TaMo₃S₅Te₃ (space group Pm, #6) (uniaxial strain ∥ [100]: +1.6%) was studied in PBE+D3(BJ), where its D(E) averaged from about 0.4 eV below to about 0.4 eV above EF equals 0.297 states/eV per atom, its strain energy equals 2.110 meV/atom and its stress along the uniaxial loading direction (positive for tension) equals 2.285 GPa.
Within r²SCAN, ZnPb3 (space group P63/mmc) is found to have a heat of formation of 0.16 eV atom⁻¹.
Within r²SCAN+rVV10, IrCu₂Al₃ (space group Cmmm, #65) (biaxial ε∥ = +3.6%, (001) plane) is found to have a D(E) averaged from about 0.2 eV below to about 0.2 eV above EF of 0.271 states/eV per atom.
GaAlSb2 (space group P-4m2) was studied in LDA, where its calculated VBM–CBM gap equals 0.17 eV.
In the lab, In0.8Ga0.2P (alloy, F-43m) shows a band gap of 1.54 eV (single crystal, 300 K, direct, absorption). Within LDA, ordered In₀.₈Ga₀.₂P (space group Cm, #8) is found to have a calculated minimum direct band gap of 0.727 eV.
ordered W₀.₅Mo₀.₅N (space group Pmc2₁, #26) (biaxial ε∥ = -2.4%, (010) plane) was studied in LDA, where its D(E) averaged from about 0.2 eV below to about 0.2 eV above EF equals 0.422 states/eV per atom.
Ba₂GaTaO₆ (space group P4/mmm, #123) ((100) biaxial strain, ε∥ = +2.4%, ε⊥ = 0) was studied in MACE-MPA-0 (machine-learned potential) (remark: without LO-TO splitting), where its highest-frequency Γ mode without LO–TO splitting equals 644 cm-1.
Fe₂Ni (space group P-3m1, #164) was studied in MACE-MPA-0 (machine-learned potential), where its energy relative to the I4/mmm phase equals 62.01 meV/atom.
Within PBE+D3(BJ), AuSbAsCl (space group P3m1, #156) (6 GPa) is found to have a D(E) averaged from about 0.4 eV below to about 0.4 eV above EF of 0.399 states/eV per atom.
Experimentally, HfO2 (P21/c) at ambient pressure has a highest zone-centre phonon of 773 cm⁻¹ (Raman scattering). Within PBEsol, cubic HfO2 (space group Fm-3m) (at 8 GPa) (remark: without LO-TO splitting) is found to have a highest-frequency Γ mode without LO–TO splitting of 612 cm-1.
CoNiSi₂ (space group P2₁, #4) ([100] axis strained by -3.6%, remaining dimensions unchanged) was studied in PBEsol, where its D(E) averaged from about 0.2 eV below to about 0.2 eV above EF equals 0.379 states/eV per atom, its strain energy equals 17.22 meV/atom and its stress along the uniaxial loading direction (positive for tension) equals -14.91 GPa.
ordered GaSb₀.₅As₀.₅ (space group P-4m2, #115) was studied in LDA, where its length of lattice vector a equals 4.133 Å, its lattice parameter c equals 17.46 Å, its D_calc equals 5.615 g/cc and its mean nearest-neighbour (NN) spacing equals 2.518 Å.
In the lab, Sb2Se3 (Pnma) shows a formation enthalpy of -0.2647 eV/atom (298 K). Sb₂Se₃ (space group C2/m, #12) was studied in r²SCAN (remark: doubtful: it includes the strain energy of another functional's geometry), where its heat of formation equals -0.23 eV atom⁻¹.
zincblende Si₀.₅Ge₀.₅ (4 GPa) was studied in PBE, where its volume equals 21.0 Å³ per atom.
Within PBE, Fe₃Co₂Pt (space group P2/m, #10) (biaxial ε∥ = +1.5%, (001) plane) is found to have a longest Pt bond length in the first coordination shell of 2.713 Å and an out-of-plane strain normal to (001) of -1.193 %.
ZrWSn₂Se₄S₄ (space group C2/m, #12) (biaxial ε∥ = +0.75%, (100) plane) was studied in MACE-MPA-0 (machine-learned potential), where its volume equals 25.5 Å³ per atom.
Within rigid-ion Morse (force field), BaSrZr₂O₆ (space group P4/mmm, #123) (uniaxial strain ∥ [001]: +1.6%) is found to have a volume of 14.7 Å³ per atom.
A sheet of WS2 (-0.8% biaxial strain in its plane) was studied in WC, where its EA equals 3.73 eV.
YLuSi₂O₇ (space group C2, #5) was studied in PBE, where its electron band mass equals 0.48 m_e.
Within LDA, Cd₃Mg₄S₄Se₃ (space group R3m, #160) (biaxial ε∥ = +2.4%, (11-20) plane) is found to have a calculated minimum direct band gap of 0.998 eV.
ZrGeSi₄N₈ (space group Pm, #6) (uniaxial strain ∥ [001]: +1%) was studied in HSE06@PBE, where its calculated minimum direct band gap equals 3.950 eV.
Within MACE-MPA-0 (machine-learned potential), InGa2AlO6 (space group R3) is found to have a lowest zone-centre optic mode frequency (negative when imaginary) of 142.8 cm-1.
VSnPtSe₆ (space group P3m1, #156) was studied in LDA, where its D(E) averaged from about 0.2 eV below to about 0.2 eV above EF equals 0.374 states/eV per atom, its spin polarization P close to the Fermi level equals 68.77 % and its maximum local spin moment equals 1.312 μ_B.
Ge₂Sb₂Te₅ (space group Cm, #8) ((100) biaxial strain, ε∥ = +3.6%, ε⊥ = 0) was studied in PBEsol, where its strain energy equals 22.27 meV/atom and its average of the two in-plane principal stresses (tension taken as positive) equals 3.022 GPa.
Ni₄Au₅Sn₃ (space group P3m1, #156) was studied in LAK (remark: doubtful: the average over energy may be far from the value at the Fermi level itself, and can even change the other way), where its D(E) averaged from about 0.4 eV below to about 0.4 eV above EF equals 0.468 states/eV per atom.
Experimentally, Ga0.25Al0.75N (alloy, wurtzite, P63mc) has a band gap of 5.25 eV (film, 300 K, deep-UV photoluminescence). Within HSE06@PBE, ordered Ga₀.₂₅Al₀.₇₅N (space group Pm, #6) ([100] axis strained by +3.6%, remaining dimensions unchanged) is found to have a calculated minimum direct band gap of 4.463 eV.
Ru₅Ir (space group R32, #155) ([11-20] axis strained by -3%, remaining dimensions unchanged) was studied in vdW-DF-C09, where its D(E) averaged from about 0.2 eV below to about 0.2 eV above EF equals 0.801 states/eV per atom, its strain energy equals 25.71 meV/atom and its stress along the uniaxial loading direction (positive for tension) equals -21.59 GPa.
A 2D form of ZnWO₄ (isotropic in-plane strain of +2%) was studied in PBEsol, where its calculated minimum direct band gap equals 3.569 eV.
Ge₃SnS₂Te₂ (space group P4/mmm, #123) (1.5 GPa) was studied in r²SCAN, where its volume equals 24.4 Å³ per atom.
KPb₂AsF₂ (space group P-6m2, #187) (2 GPa) was studied in PBEsol, where its length of lattice vector a equals 3.865 Å, its lattice parameter c equals 10.16 Å, its D_calc equals 7.156 g/cc, its mean nearest-neighbour (NN) spacing equals 2.781 Å and its ⟨dNN⟩ (As site, 6-fold coordination) equals 2.863 Å.
Within PBE+D3(BJ), WMoS₂Se₂ (space group P-6m2, #187) is found to have a volume of 18.5 Å³ per atom.
Sc2FeSe4 (space group Fd-3m) was studied in LDA, where its magnetic moment per atom equals 0.57 μ_B/atom.